Computed values

r2SCAN predicts that MgSc5N6 in C2/m, no. 12 has an elastic constant C11 of 383 GPa, an elastic constant C12 of 108 GPa, an elastic constant C13 of 100 GPa, an elastic constant C22 of 387 GPa, an elastic constant C23 of 101 GPa and an elastic constant C33 of 392 GPa. r2SCAN gives La2ScAlO in P4/mmm, no. 123 a per-atom electron population of the occupied Al(3p) states of 2.1, a barycentre of the filled part of the Al 3p band referenced to the Fermi energy of -1.32 eV, a per-atom electron population of the occupied O(2p) states of 4.8 and a barycentre of the filled part of the O 2p band referenced to the Fermi energy of -5.69 eV. HSE06 predicts that Gd3AmZr4O14 in R-3m has a theoretical direct band gap of 3.47 eV. Experiment gives YbMn2Sb2 (P-3m1) a volume of 26.35 Å³/atom (diffraction). r2SCAN+rVV10 predicts that YbMn2Sb2 in P-3m1, no. 164 has a volume of 25.1 Å³ per atom.